Calculated properties

formula	space group	system	theory	result	experiment
cubic diamond (carbon)	-	+1.5% (001) biaxial strain	HSE	calculated band gap 4.77 eV	unstrained C (diamond, Fd-3m): band gap = 5.47 eV
Sr2TaVO7	Cmcm	-	r²SCAN	largest local spin magnetic moment μ_spin 0.000 μ_B	-